Calculated properties

crystal, space group, system, functional, remark, volume [Å³/atom], lab value
Ga2PC2, "I4/mmm, tetragonal", -, MACE-MPA-0 (machine-learned potential), doubtful: it relaxed to a cell whose proportions differ from the given one's by over 8%, 12, -
BiSb3SeTe5, "Imm2, orthorhombic", -, PET-OMAD-S (machine-learned potential), -, 30, -
HfO2, Pca21, +1.6% biaxial strain in the (010) plane, PET-OMat-S (machine-learned potential), -, 11, unstrained HfO2 (P21/c): volume = 11.53 Å³/atom (diffraction)
TiNiSi4, "P4/mmm, tetragonal", -, GGA-PBEsol, -, 14, -
θ-Al2O3, "C2/m, monoclinic", at 7.5 GPa, GGA-PBEsol, -, 9, Al2O3 (C2/m) at ambient pressure: volume = 9.37 Å³/atom (diffraction)
Cd4SiS6, "Cc, monoclinic", -, GGA-PBEsol, -, 23, volume = 22.78 Å³/atom (diffraction)
wurtzite GaN, "P63mc, hexagonal", +3% biaxial strain in the (0001) plane, GGA-PBE, -, 12, unstrained GaN (P63mc): volume = 11.52 Å³/atom (diffraction)
InAl2Sb3, "P3m1, trigonal", -, r²SCAN, -, 31, -
Zr2NiZnGe2, "Immm, orthorhombic", -, GGA-PBEsol, -, 16, -
TaRuSe4, "P21/c, monoclinic", -, MACE-MPA-0 (machine-learned potential), -, 20, -
MgO, "Fm-3m, cubic", +1% uniaxial strain along [111], rigid-ion Morse (force field), -, 10, "unstrained MgO (Fm-3m): volume = 9.35 Å³/atom (300 K, diffraction)"
W3MoSe5Te3, "P3m1, trigonal", -, LDA, -, 21, -
Pb3SnSe2Te2, "Pmmm, orthorhombic", -, r²SCAN, -, 32, -
WS3, P4/nmm, -, GGA-PBE, -, 33, -
T-La2CuO4, I4/mmm, -, GGA-PBEsol, -, 13, La2CuO4 (Cmce): volume = 13.63 Å³/atom (diffraction)
AgCuSn, "I4mm, tetragonal", at 16 GPa, r²SCAN, -, 16, -
3C-SiC, F-43m, +0.5% biaxial strain in the (001) plane, PW91, -, 11, unstrained SiC (F-43m): volume = 10.35 Å³/atom (diffraction)
HfZr3O8, P-4m2, +1.5% biaxial strain in the (001) plane, PET-OMat-S (machine-learned potential), -, 12, -
Mg3Cd3Sb4, "P-42m, tetragonal", -, PBE+D4, -, 29, -
Sr2MgMoO6, I4/m, -, GGA-PBEsol, -, 12, Sr2MgMoO6 (P-1): volume = 12.29 Å³/atom (diffraction)
Ti3HfCP3, "R3m, rhombohedral", -1.5% uniaxial strain along [0001], PET-OMat-S (machine-learned potential), -, 15, -
NbSiC2, "P3m1, trigonal", -, PET-MAD-S 1.6 (machine-learned potential), -, 12, -
CuAlC2O6, "R-3, rhombohedral", -1.5% biaxial strain in the (0001) plane, WC, -, 9, -
MnNiCl4, "P4/nbm, tetragonal", -, GGA-PBEsol, -, 19, -